{"formula": "TiSiC2", "sg": "P-4m2", "case": "under uniaxial strain of +0.8% in the [100] direction", "xc": "SCAN+rVV10", "calculated lowest direct bandgap [eV]": 0.846}
{"formula": "CuAu-type AgInS2", "xc": "DFT-HSE06", "calculated lowest direct bandgap [eV]": 1.374, "measured": "AgInS2 (I-42d): band gap = 1.87 eV (300 K)"}